First-principles data

Nb3C2 in P4/mbm, on the lattice of Nb3B2 by MACE-MPA-0 (machine-learned potential) (remark: without LO-TO splitting) => highest phonon wavenumber at q = 0 (without LO–TO splitting) 531 1/cm
AlScCu2Se4 in I-42m, +1.5% biaxial strain in the (001) plane by r²SCAN (remark: without LO-TO splitting) => highest phonon wavenumber at q = 0 (without LO–TO splitting) 344 1/cm
InCl3 in R-3, at 3 GPa by r2SCAN+D3(BJ) (remark: without LO-TO splitting) => highest phonon wavenumber at q = 0 (without LO–TO splitting) 307 1/cm
CuBaAs in P-6m2 by PBEsol (remark: without LO-TO splitting) => highest phonon wavenumber at q = 0 (without LO–TO splitting) 191 1/cm
CoWZrSi2 in I-4m2, +1.5% biaxial strain in the (110) plane by SevenNet-l3i5 (machine-learned potential) (remark: without LO-TO splitting) => highest phonon wavenumber at q = 0 (without LO–TO splitting) 476 1/cm
PbCsBr3 in R-3c, +3% biaxial strain in the (0001) plane by PBEsol (remark: without LO-TO splitting) => highest phonon wavenumber at q = 0 (without LO–TO splitting) 150 1/cm
Lu2Zr2O7 in C2/m by PBEsol (remark: without LO-TO splitting) => highest phonon wavenumber at q = 0 (without LO–TO splitting) 845 1/cm
monoclinic HfO2 by PET-OMAD-S (machine-learned potential) (remark: without LO-TO splitting) => highest phonon wavenumber at q = 0 (without LO–TO splitting) 751 1/cm [expt.: highest zone-centre phonon = 773 cm⁻¹ (Raman scattering)]